| formula | symmetry | method | result | expt. |
|---|---|---|---|---|
| Bi2Ge2Te5 | No. 12 | r2SCAN+D4 | formation energy per atom -0.14 eV per atom | Bi2Ge2Te5 (P-3m1): formation enthalpy = -210 kJ/mol, or -0.2418 eV/atom (powder, 298 K, EMF of concentration cells) |
| YScCl3 | No. 12 | HSEsol | formation energy per atom -2.04 eV per atom | - |
| In2SnCl6 | No. 225 | HSEsol | volume 26.8 Å³/atom | - |
| beryllium hydride | No. 122 | diffusion Monte Carlo on cohesion (with LDA's fixed nodes, against r2SCAN) | diffusion Monte Carlo correction to the cohesive energy -0.12 eV per atom | - |
| CrVO3 | No. 148 | r²SCAN | maximum local magnetic moment 2.32 Bohr magnetons | - |
| EuMoO4Br | No. 12 | the free ion's multiplets | effective magnetic moment of the free f ion at 300 K 3.1 Bohr magnetons | - |
| U3CS2 | No. 164 | r²SCAN | formation energy per atom -1.26 eV per atom | - |
| NaFe(CN)3 | R-3m | PBE | formation energy per atom 0.00 eV per atom | - |
| BaNi2F6 | No. 123 | r2SCAN linear response, Monte Carlo | T_N (linear response) 252 K | - |
| BaCo2O4 | No. 64 | r2SCAN+U | total magnetic moment per atom 0.00 μB per atom | - |
| FeScF6 | No. 148 | r2SCAN+U | lowest energy among non-FM spin configurations, referenced to FM -2 meV per magnetic atom | - |
| YZnGe | P63/mmc | r²SCAN | ρ 6.24 g/cm³; E_compound − E_competing phases -75 meV/atom; cohesive energy per atom 3.93 eV per atom; density of states at the Fermi level 0.18 per eV per atom | - |
| UPuSe5 | No. 105 | r²SCAN | ρ 8.95 g/cm³; cohesive energy per atom 4.45 eV per atom | - |
| iron(II) titanate | No. 2 | r2SCAN+U | formation energy per atom -2.59 eV per atom | FeTiO3 (ilmenite, R-3): formation enthalpy = -1232 kJ/mol (298 K) |
| Ca2CrReO6 | No. 225 | r²SCAN | total magnetic moment per atom 0.10 μB per atom | - |
| MnIrGe | No. 189 | r²SCAN | total magnetic moment per atom 1.35 μB per atom | - |
| CsLaCdTe3 | No. 63 | r²SCAN | total magnetic moment per atom 0.00 μB per atom | - |
| V2Rh3PtGe2 | P-4m2 | PBE | formation energy per atom -0.45 eV per atom | - |
| CaIrIn | Pnma | r²SCAN | formation energy per atom -0.53 eV per atom | - |
| PbSb2F12 | P-3 | r²SCAN | total magnetic moment per atom 0.00 μB per atom | - |
| Li2Cu5Si3 | No. 166 | a learned potential, on a structure that the potential relaxed and DFT didn't | equilibrium volume V_0 from ML force field relaxation only (no DFT relaxation) 12.74 Å³/atom; formation energy from a machine-learning potential on its own relaxed structure without DFT relaxation -0.078 eV per atom; energy relative to competing phases from a machine-learning potential, on a geometry optimized with the potential but not with DFT 83 meV/atom | - |
| LiBiTe2 | No. 141 | rev-vdW-DF2 | volume 29.8 Å³/atom | - |
| Cs8Co2S5Br3 | No. 8 | r2SCAN+rVV10 | ρ 3.92 g/cm³; E_compound − E_competing phases 75 meV/atom; cohesive energy per atom 3.34 eV per atom | - |
| KU2O6 | No. 131 | r2SCAN+U | formation energy per atom -3.17 eV per atom | - |